With r²SCAN, we obtain for substitutional tungsten on the molybdenum site (W(Mo)) in Mo4GaS8 (F-43m) (1 of 8 replaced) a net spin magnetization integrated over the cell of 1.94 μ_B and a largest atomic spin magnetic moment of 0.205 μ_B.

Calculations on neutral antisite gallium on the antimony sublattice (Ga(Sb)) (site 2 of 2) in Ga5As3Sb2 (Cm) (30-atom host supercell, chemical potentials taken from the elemental phases) with MACE-MPA-0 (machine-learned potential) yield a formation energy E_f of 0.66 eV.

Calculations on the neutral sodium vacancy (V(Na)) (3-fold site) in Na6PBi (P-6m2) (24-atom host supercell, chemical potentials taken from the elemental phases) with PBEsol yield a formation energy E_f of 1.16 eV.

With PBE, we obtain for the neutral arsenic vacancy (V(As)) in CuPt-ordered In2PAs (R3m) (28-atom host supercell, chemical potentials taken from the elemental phases) a formation energy E_f of 2.34 eV.

With HSE06, we obtain for the neutral lanthanum self-interstitial (La(i)) in La2O3 (P-3m1) (-1% biaxial strain in the (0001) plane, 30-atom supercell) (remark: doubtful) a net spin magnetization integrated over the cell of 0.500 μ_B and a largest atomic spin magnetic moment of 0.070 μ_B.

Calculations on GaAlP2 (P3m1) with PET-MAD-S 1.6+D3(BJ) (machine-learned potential) yield a cell volume per atom of 20.1 Å3/atom.

With PBEsol, we obtain for substitutional phosphorus on the germanium site (P(Ge)) (site 2 of 2) in Si3CGe2 (P3m1) (with 12.5% phosphorus) a DOS within ~0.4 eV of E_F of 0.185 states/eV per atom.

With mBJ, we obtain for Sn substituting for Ga in GaAlNP (P3m1) (under +2% of biaxial strain in the (0001) plane (on the ordered crystal's own axes), 1 in 9) a calculated maximum gap around the Fermi energy of 0.242 eV and a calculated occupied-unoccupied gap of 0.000 eV.

Calculations on Ga substituting for Al (site 2 of 4) in InAl4As4Sb (Imm2) (1 in 12) with PET-OMAD-S (machine-learned potential) yield a substitutional energy of 0.13 eV.

With MACE-MPA-0 (machine-learned potential), we obtain for Sn3MgO4 (P-1) a Debye temperature (elastic) of 206.3 K.

Calculations on PdSeO3 (P2_1/m) with rev-vdW-DF2 yield a formation energy per atom of -0.72 eV per atom.

Calculations on a (1 1 0) slab of zinc-blende SnC (F-43m) (7.1 Å thick hydrogen-passivated film) with PBE+D3 (remark: doubtful: it includes the strain energy of another functional's geometry) yield an E_surf with the bulk solid and H2 molecules as reference states of -0.107 J/m².

With MS2, we obtain for a sheet of Cd2I3Cl (R-3m) (1 layer) a m_e* of 0.47 mₑ.

Calculations on a neutral Pd-on-La antisite in LaPd2As2 (I4/mmm) (25-atom cell) with r2SCAN+rVV10 yield a DOS within ~0.4 eV of E_F of 0.407 states/eV per atom.

Calculations on the (010) surface of Ag3SnP7 (P21/m) (16.5 Å film) with HSE06@PBE yield an electron affinity (EA) of 4.84 eV.

Calculations on ThSb (Fm-3m) with PBEsol yield a formation energy per atom of -0.90 eV per atom.

With MACE-MPA-0 (machine-learned potential), we obtain for neutral antisite molybdenum on the tantalum sublattice (Mo(Ta)) in TaWMo2 (Fm-3m) (32-atom host supercell, chemical potentials taken from the elemental phases) a formation energy E_f of 0.39 eV.

With PBE, we obtain for a (1 0 0) slab of PdNi (C2/m) (4.3 Å slab) a work function of 5.08 eV.

Calculations on a 2D form of PbO (Pmn2_1) (1 ML) with HSE06@PBE yield a calculated minimum direct band gap of 3.209 eV. In the lab, bulk PbO (P4/nmm) shows a smallest direct gap of 2.84 eV (300 K, optical absorption).

With PBE+D3(BJ), we obtain for the neutral fluorine vacancy (V(F)) in Li4NF (I4_1/a) (24-atom host supercell, chemical potentials taken from the elemental phases) (remark: doubtful: it includes the strain energy of another functional's geometry) a formation energy E_f of 6.30 eV.

Calculations on a (11-20) slab of NiFe (R-3m) (7.4 Å slab) with PET-OMat-S (machine-learned potential) yield a specific surface energy of 2.34 J/m².

Calculations on the neutral niobium vacancy (V(Nb)) in TaNbC (P3m1) (periodic cell with 27 atoms) with PBEsol yield a DOS within ~0.4 eV of E_F of 0.447 states/eV per atom.

With r²SCAN, we obtain for substitutional arsenic on the tin site (As(Sn)) in Si2GeSn (P-4m2) (1 of 8 replaced) a substitutional energy of 0.38 eV.

With PBE, we obtain for a (1 0 0) slab of ZrTiO4 (C2/m) (18.2 Å slab) an E_vac − E_VBM of 7.08 eV.